DFT results

Sr2CuCoO6 (P4/mmm), -2% uniaxial strain along [100] by DFT-PBEsol => unit cell dimension c 7.668 Å, mass per unit volume 5.966 g/cm3, average nearest-neighbor distance 2.024 Å, minimum distance from Cu to its nearest neighbors 1.868 Å, maximum first-shell bond length around copper 1.993 Å, average transverse strain 0.654 %
ZrTiC2 (Pmmn) by DFT-PBE => DOS near EF (about ±0.2 eV) 0.151 states/eV per atom
InGaAlP3 (P3m1, No. 156) by mBJ => CBM effective mass 0.20 m0
W3NbS4Te4 (Pm), -2.4% biaxial strain in the (010) plane by r²SCAN+rVV10 => DOS near EF (about ±0.4 eV) 0.307 states/eV per atom
rutile ruthenium oxide, 3 GPa by DFT-PBEsol (remark: without LO-TO splitting) => highest Γ-point phonon frequency 732 cm^-1 [experiment: RuO2 (rutile, P42/mnm) at ambient pressure: highest zone-centre phonon = 716 cm⁻¹ (single crystal, B2g, highest of Raman-active modes only, Raman scattering)]
Co4GeTi (P-6m2, No. 187), 20 GPa by DFT-PBE => length of lattice vector a 3.940 Å, unit cell dimension c 4.832 Å, mass per unit volume 9.106 g/cm3, average nearest-neighbor distance 2.321 Å, minimum distance from Ge to its nearest neighbors 2.275 Å, maximum first-shell bond length around germanium 2.575 Å
Sn2CGe (P-4m2, No. 115), 2 GPa by revPBE => computed bandgap energy 0.00 eV
Ti2Ta2Si3Ge (Pmm2, No. 25) by DFT-PBEsol => formation energy per atom -0.43 eV atom⁻¹
NbRuCo3Cu3 (P-4m2, No. 115) by SevenNet-l3i5 (machine-learned potential) => bulk modulus 198 GPa
Hf3CrC2N2 (P4mm, No. 99), (001) in-plane biaxial strain of +1%, no out-of-plane cell relaxation by DFT-PBE => DOS near EF (about ±0.2 eV) 0.240 states/eV per atom, spin polarization near the Fermi level 21.62 %, maximum atom-resolved spin moment 2.762 Bohr magnetons, mean in-plane stress σ∥ (positive = tensile) 5.520 GPa
RuMnCoSi (F-43m, No. 216) by DFT-PBE => V/N 12.2 Å³ per atom
Ru3IrO8 (C2/m, No. 12), +1.5% biaxial strain parallel to (001) by revTPSS => DOS near EF (about ±0.4 eV) 0.496 states/eV per atom
PtCu4Al2 (R3m, No. 160), uniaxial [0001] strain of +1.6%, laterally clamped by PET-OMAD-S (machine-learned potential) => strain energy Es 2.329 meV per atom, uniaxial stress (tension positive) 3.455 GPa
B2 nickel monoaluminide by DFT-PBE => DOS near EF (about ±0.2 eV) 0.428 states/eV per atom, average vF 7.200 10⁵ m/s, Hill shear modulus 70.58 GPa, Hill-averaged Young's modulus 184.6 GPa, elastic modulus C11 203.6 GPa, elastic modulus C12 138.7 GPa [experiment: shear modulus = 76 GPa, Young's modulus = 188 GPa (polycrystal, 298 K), C11 = 212 GPa (B2, single crystal, 298 K), C12 = 143.2 GPa (B2)]
InGa2As2Sb (Imm2, No. 44) by PET-OMat-S (machine-learned potential) => Hill shear modulus 28.26 GPa, Hill-averaged Young's modulus 71.22 GPa, Poisson's ratio (Voigt–Reuss–Hill average) 0.260, HV (empirical estimate) 4.267 GPa, aggregate compressional wave velocity VP 4.071 km/s, transverse elastic wave velocity in the polycrystal 2.318 km/s
Mg3Sb2As2P2 (Cmm2, No. 35) by DFT-r2SCAN => maximum first-shell bond length around arsenic 2.790 Å
TaNb3Co8 (P3m1, No. 156), FM by DFT (LDA) => DOS near EF (about ±0.4 eV) 1.462 states/eV per atom, maximum atom-resolved spin moment 0.001 Bohr magnetons
Mg2CdZnO4 (Pm, No. 6) by DFT-PBE => V/N 13.3 Å³ per atom
KNaLi2Se2 (P4mm), +1% biaxial strain in the (001) plane by PBE0@PBE => computed smallest direct gap 3.716 eV
PbSnCl4, 2D sheet, uniaxial strain of +4% parallel to the shortest primitive vector, no Poisson relaxation by HSE06@PBE => computed smallest direct gap 3.833 eV
SrAu5 (P6/mmm, No. 191) by DFT (LDA) => computed bandgap energy 0.00 eV
TiCoNi2Si4 (Pm, No. 6) by revPBE => DOS near EF (about ±0.2 eV) 0.558 states/eV per atom
In3Al2P3As2 (Cm, No. 8) by DFT-PBEsol => CBM effective mass 0.08 m0
W3Mo5N8 (P3m1), at 6 GPa by DFT-r2SCAN => V/N 9.9 Å³ per atom
Sn2Ge2SeTe3 (Pm) by DFT (LDA) (remark: doubtful: it includes the strain energy of another functional's geometry) => formation energy per atom -0.15 eV atom⁻¹
W3Pt (Pm-3m, No. 221), fixed Fe3Pt cell by DFT-PBEsol => average nearest-neighbor distance 2.597 Å, average of the 12 shortest interatomic distances from the W site 2.597 Å
In6WO12 (R-3, No. 148) by DFT-r2SCAN => computed smallest direct gap 2.725 eV
Mg4SnSiO8 (F-43m, No. 216), +3% biaxial strain parallel to (001) by rigid-ion Morse (force field) => V/N 11.1 Å³ per atom
Ga2AlAs2Sb (P3m1), +0.5% uniaxial strain along [11-20] by PBE0+D3(BJ)-ATM => computed bandgap energy 1.25 eV
TmHg (Pm-3m, No. 221) by PW91 => maximum atom-resolved spin moment 1.270 Bohr magnetons
Ga6N5As (Cm, No. 8) by PET-OMat-S (machine-learned potential) => Debye temperature (elastic) 500.0 K
PdNi3Si4 (Pm, No. 6), ε_[001] = +2.4%, uniaxial by GFN1-xTB (tight binding) (remark: doubtful: it relaxed to a cell whose proportions differ from the given one's by over 8%) => strain energy Es 1.586 meV per atom, uniaxial stress (tension positive) 1.379 GPa